Simulation summary

Sc3Cu2Zn (space group P4/mmm) was studied in r²SCAN, where its average DOS within approximately ±0.2 eV of the Fermi level equals 0.625 states/eV per atom.

Sn3S5Te (space group P31m) was studied in PET-MAD-S 1.6+D3(BJ) (machine-learned potential), where its B_0 equals 32 GPa.

HfFe6Ge6 (space group P6/mmm) was studied in WC, where its theoretical energy band gap equals 0.00 eV.

CaCu5-type lanthanum pentanickel (+2.25% shear, axes [0001] and [11-20]) was studied in PBEsol, where its average DOS within approximately ±0.2 eV of the Fermi level equals 1.063 states/eV per atom, its DOS spin polarization near E_F equals -21.36 %, its maximum spin magnetic moment on a single atom equals 0.306 Bohr magnetons, its strain energy E_s equals 1.517 meV/atom and its shearing stress equals 1.587 GPa.

Lu3O4I (space group P4/mmm) (in the Lu3O4At lattice) was studied in r²SCAN, where its single-crystal elastic constant C33 equals 58.84 GPa, its single-crystal elastic constant C44 equals 6.31 GPa and its Poisson's ratio (Hill) equals 0.272.

Within PBEsol, ordered HgSe0.5Te0.5 (space group Pmmn) is found to have a theoretical energy band gap of 0.00 eV.

CdBe4SSe4 (space group R3m) was studied in r²SCAN, where its m_h* (harmonic average over directions) equals 0.547 m_e.

Within r2SCAN+D3(BJ), lithium metaarsenite (space group P4/nmm) is found to have an effective mass of electrons of 0.28 m_e.

Within PBEsol, LaRuIrAsP (space group C222) is found to have an average volume per atom of 18.2 Å3/atom.

Within MACE-MPA-0+D3(BJ) (machine-learned potential), Na2H4BO4Cl (space group P4/nmm) is found to have an average volume per atom of 10.4 Å3/atom. In experiments on it, the volume is 10.64 Å³/atom (diffraction).

Pd2Co3In3 (space group P-62m) was studied in MACE-MPA-0 (machine-learned potential), where its average volume per atom equals 17.1 Å3/atom.

C14H9I (space group Pnma) was studied in HSE06+D3(BJ) (remark: without LO-TO splitting), where its ω_max(Γ) equals 3223 cm^-1.